DFT results

Compound, Space group, System, Method, Remark, Volume per atom [Å3/atom], experiment
NaCl-type rubidium hydride, -, -, DFT (PBEsol), -, 26, "volume 27.35 Å³/atom (298 K, diffraction)"
Ag₅Mg₄Zr, #123, "(110) biaxial strain, ε = -1%", SevenNet-0 (machine-learned potential), -, 19, -
Hg₈Se₃Te₅, #156, -, Stillinger-Weber (force field), -, 32, -
Pd3SeS5, R3, +1% biaxial strain in the (0001) plane, r²SCAN+D3(BJ), -, 18, -
molybdenum diphosphide, #36, -1.5% uniaxial deformation along [100], r2SCAN meta-GGA, -, 15, -
InPt₂, #139, pressure: 15 GPa, SCAN+rVV10, -, 15, -
AlInS₆Zn₃, #146, -, PET-OMat-S (machine-learned potential), -, 22, -
CH₃Br, #14, -, rVV10, -, 13, -
Hf5Ti3Cr6, Pm, -, r2SCAN meta-GGA, -, 16, -
uranium dialuminide, #227, -, BEEF-vdW, doubtful, 19, -
AgSr₂Tl, #11, -, BEEF-vdW, -, 36, -
As₅B₂In₃, #44, -, DFT (PBEsol), -, 21, -